Crystal & Symmetry & Functional & Remark & Estimated energy of the first Ce³⁺ 4f–5d absorption band [eV] \\
\hline
calcium scandate (CaSc$_{2}$O$_{4}$) & Pnma & r2SCAN+U ΔSCF, scaled to measurement & - & 2.67 \\
SrB$_{2}$S$_{4}$ & R-3 & r2SCAN+U ΔSCF, scaled to measurement & - & 2.91 \\
Sr$_{2}$P$_{2}$Se$_{6}$ & P2$_{1}$/c & PBEsol ΔSCF, scaled to measurement & - & 3.12 \\
Ba$_{3}$SrHfO$_{6}$ & R-3c & PBEsol ΔSCF, scaled to measurement & - & 2.17 \\
YNaI4 & P2/m & r2SCAN+U ΔSCF, scaled to measurement & - & 2.85 \\
Cs$_{3}$Sr$_{2}$F$_{7}$ & I4/mmm & r2SCAN+U ΔSCF, scaled to measurement & - & 4.07 \\
yavapaiite-type BaGe(PO$_{4}$)$_{2}$ & - & r2SCAN+U ΔSCF, scaled to measurement & - & 4.06 \\
Cs$_{3}$Sr$_{2}$Br$_{7}$ & I4/mmm & r2SCAN+U ΔSCF, scaled to measurement & in a strongly distorted host & 3.51 \\
triclinic dicalcium phosphate & P1 & r2SCAN+U ΔSCF, scaled to measurement & - & 3.80 \\
SrMg$_{2}$P$_{2}$ & P-3m1 & r2SCAN+U ΔSCF, scaled to measurement & - & 2.20 \\
La$_{3}$YO$_{6}$ & R-3 & r2SCAN+U ΔSCF, scaled to measurement & - & 3.18 \\
palmierite-type Ba$_{3}$Nb$_{2}$O$_{8}$ & - & r2SCAN+U ΔSCF, scaled to measurement & - & 3.62 \\
GdRb3Br6 & C2/c & r2SCAN+U ΔSCF, scaled to measurement & - & 3.42 \\
CaLa2HfO6 & R-3 & r2SCAN+U ΔSCF, scaled to measurement & - & 3.79 \\
Sr2OI2 & Ibam & PBEsol ΔSCF, scaled to measurement & - & 3.14 \\
cubic yttrium oxide & Ia-3 & r2SCAN+U ΔSCF, scaled to measurement & - & 2.41 \\
Sr$_{2}$TeF$_{2}$ & I4/mmm & PBEsol ΔSCF, scaled to measurement & - & 3.23 \\
LaMgAl3O7 & Cmm2 & r2SCAN+U ΔSCF, scaled to measurement & - & 3.48 \\
Ca$_{2}$HfO$_{4}$ & Pbam & r2SCAN+U ΔSCF, scaled to measurement & - & 2.87 \\
Sr$_{2}$Sc$_{2}$(B$_{2}$O$_{5}$)(BO$_{3}$)$_{2}$ & P-1 & r2SCAN+U ΔSCF, scaled to measurement & - & 3.89 \\
Gd$_{3}$YO$_{6}$ & R-3 & r2SCAN+U ΔSCF, scaled to measurement & - & 3.16 \\
Ba$_{2}$CdCl$_{6}$ & P2$_{1}$/c & r2SCAN+U ΔSCF, scaled to measurement & - & 3.97 \\
strontium thiogallate (SrGa$_{2}$S$_{4}$) & Fddd & r2SCAN+U ΔSCF, scaled to measurement & - & 3.00 \\
Rb$_{2}$SrBr$_{4}$ & Pbam & r2SCAN+U ΔSCF, scaled to measurement & - & 3.51 \\
Ca2MgO3 & P-3m1 & PBEsol ΔSCF, scaled to measurement & - & 2.49 \\
Sr$_{2}$LaGaO$_{5}$ & Fmmm & r2SCAN+U ΔSCF, scaled to measurement & - & 2.71 \\
wollastonite (calcium metasilicate) & P-1 & r2SCAN+U ΔSCF, scaled to measurement & - & 3.68 \\
yttrium metaphosphate (YP$_{3}$O$_{9}$) & Cc & r2SCAN+U ΔSCF, scaled to measurement & - & 4.20 \\
sodium gadolinium sulfide (NaGdS$_{2}$) & R-3m & PBEsol ΔSCF, scaled to measurement & - & 2.58 \\
Gd$_{3}$Sc$_{5}$O$_{12}$ & Ia-3d & PBEsol ΔSCF, scaled to measurement & - & 2.94 \\
Sr$_{2}$Hf$_{3}$O$_{8}$ & C2/m & r2SCAN+U ΔSCF, scaled to measurement & - & 3.84 \\
Ca3Al2O6 & R-3 & r2SCAN+U ΔSCF, scaled to measurement & in a strongly distorted host & 3.03 \\